First-principles data

lead(II) titanate (space group P2_1/m), biaxially strained by -1.5% in the (100) plane
functional: PBEsol
remark: without LO-TO splitting
ω_max(Γ): 803 1/cm
measured: unstrained PbTiO3 (tetragonal perovskite, P4mm): highest zone-centre phonon 626.8 cm⁻¹ (ceramic, 300 K, unpolarised Raman)

selenious anhydride (space group Pmc2_1)
functional: rVV10
remark: without LO-TO splitting
ω_max(Γ): 856 1/cm